{"formula": "orthorhombic CrAg₂O₄", "case": "r2SCAN-optimized structure", "xc": "r2SCANh", "computed least direct gap [eV]": 2.29}
{"formula": "Eu₃Sb₄S₉", "sg": "Pnma", "xc": "PBE0", "spin moment of Eu [μB]": 6.91}
{"formula": "fergusonite LaNbO4", "sg": "C2/c", "xc": "RPBE", "volume [Å³ per atom]": 14.9, "measured": "volume 13.95 Å³/atom (diffraction)"}
{"formula": "TlSe-type InTlSe₂", "xc": "HSE06+D3", "energy of formation [eV per atom]": -0.62}
{"formula": "perovskite ScNdO₃", "xc": "r²SCAN", "electronic permittivity": 4.52}
{"formula": "NaBrO₃", "sg": "P2₁3", "xc": "r²SCAN", "volume [Å³ per atom]": 14.8, "measured": "volume 15.09 Å³/atom (diffraction)"}
{"formula": "rhombohedral Bi₂Te₃", "xc": "LAK", "isotropic shear modulus [GPa]": 12.6, "isotropic Young's modulus [GPa]": 31.7, "isotropic Poisson's ratio": 0.254, "elastic constant C11 [GPa]": 56.7, "elastic constant C12 [GPa]": 15.5, "elastic constant C13 [GPa]": 12.3, "measured": "shear modulus 18 GPa (polycrystal, 300 K, resonant ultrasound), Young's modulus 32 GPa, C11 68.47 GPa (single crystal, 300 K, sound velocity), C12 21.8 GPa (280 K, ultrasound), C13 27 GPa (280 K, ultrasound)"}
{"formula": "beta-AlNi", "xc": "revPBE", "energy of formation [eV per atom]": -0.64, "measured": "formation enthalpy -28.3 kcal/mol (CsCl type, 298 K)"}
{"formula": "Al₄W", "sg": "Cm", "xc": "LAK", "energy of formation [eV per atom]": -0.13}
{"formula": "KVO3", "sg": "Pbcm", "xc": "r2SCAN+rVV10", "energy of formation [eV per atom]": -2.57, "measured": "formation enthalpy -1170 kJ/mol (orthorhombic)"}
{"formula": "half-Heusler CoHfSb", "xc": "HSE06+D3", "computed least direct gap [eV]": 2.66}
{"formula": "Pb₂RbBr₅", "sg": "I4/mcm", "xc": "r2SCAN+rVV10, corrected for spin-orbit coupling", "energy of formation [eV per atom]": -1.25}
{"formula": "1T-VSe₂", "sg": "P3̄m1", "xc": "rev-vdW-DF2", "computed band gap [eV]": 0.00}
{"formula": "MnI2", "sg": "P-3m1", "case": "on the r2SCAN+U+rVV10 structure", "xc": "mBJ", "computed least direct gap [eV]": 2.29, "measured": "MnI2 (P-3m1): band gap 4.4 eV (film, 1 layer, scanning tunnelling microscopy and spectroscopy)"}
{"formula": "BaCuSF", "sg": "P4/nmm", "xc": "optB86b-vdW", "energy of formation [eV per atom]": -2.18}
{"formula": "Ni₂Ti₄O", "sg": "Fd3̄m", "xc": "BLYP", "volume [Å³ per atom]": 13.4, "measured": "volume 12.98 Å³/atom (diffraction)"}